Task: estimate the PBE result for InAlSb₂ (R3m, #160) (-3% [0001] uniaxial strain).
Answer: lattice constant a 4.572 Å, cell length c 21.59 Å, crystal density 4.910 g/cm3, average nearest-neighbor distance 2.715 Å, shortest Sb–X distance (X in the first shell) 2.652 Å and first-shell Sb bond distance (max.) 2.826 Å

Task: estimate the PBE result for CuAlSn₂O₆ (R3, #146).
Answer: calculated band gap Eg 0.00 eV

Q: What does PET-OMAD-S (machine-learned potential) give for YScAlN₃ (P3m1, #156) (+1.2% [11̄00] uniaxial strain)?
A: The volume per atom is 11.3 A^3/atom.

As measured, unstrained SrC2 (I4/mmm) has a highest zone-centre phonon of 1847 cm⁻¹ (powder, Raman).
Task: estimate the PET-OMat-S (machine-learned potential) result for SrC₂-I (+2% [001] uniaxial strain) (remark: without LO-TO splitting).
Answer: top zone-centre optical mode 1836 cm-1

Q: What does GLLB-SC give for Ge2N2O (Imm2) (+1.5% uniaxial strain along [010])?
A: The effective mass of electrons is 0.34 m_0.

Q: What does PBEsol give for HfTiNbN₃ (P3m1, #156) (-1.6% (0001) biaxial strain)?
A: The volume per atom is 10.3 A^3/atom.

Task: estimate the PET-OMat-S (machine-learned potential) result for SmAlGe (I4₁md, #109).
Answer: formation energy from the elements -0.66 eV per atom

Q: What does PW91 give for HfTa₂Si₆ (C222, #21)?
A: The density of states N(E) averaged over approximately EF ± 0.2 eV is 0.214 states/eV per atom.

Task: estimate the LDA (VWN) result for SnFeGe (Ima2, #46) (ferromagnetic configuration).
Answer: calculated band gap Eg 0.00 eV

In experiments on unstrained Sc2O3 (cubic, Ia-3), the density is 3.864 g/cm³ (298 K).
Q: What does PBEsol give for Sc₂O₃ (R3m, #160) (+0.5% [11̄00] uniaxial strain)?
A: The lattice constant a is 3.397 Å, the cell length c is 18.21 Å, the crystal density is 3.791 g/cm3, the average nearest-neighbor distance is 2.041 Å, the shortest Sc–X distance (X in the first shell) is 1.967 Å and the first-shell Sc bond distance (max.) is 2.254 Å.

Q: What does rev-vdW-DF2 give for W2Mo2S3Te5 (Pm) (-1.2% biaxial strain in the (001) plane) (remark: doubtful: the gap is so narrow that the bands may be inverted)?
A: The effective mass of electrons is 0.58 m_0.

Q: What does PET-MAD-S 1.6+D3(BJ) (machine-learned potential) give for CdZn₃S₄ (P3m1, #156)?
A: The elastic stiffness c44 is 20.29 GPa.

Q: What does HSE06 give for CaPbTi2O6 (P4mm)?
A: The calculated band gap Eg is 3.24 eV.

Task: estimate the r2SCAN result for In₂BSb₃ (P3̄m1, #164).
Answer: density of states N(E) averaged over approximately EF ± 0.2 eV 0.420 states/eV per atom

Task: estimate the PBE result for LaBiS3 (P3m1) (on the lattice of LaYS3).
Answer: calculated band gap Eg 1.52 eV

Q: What does PET-OMat-S (machine-learned potential) give for LaYH6O6 (P-6) (+2.4% biaxial strain in the (0001) plane)?
A: The volume per atom is 9.9 A^3/atom.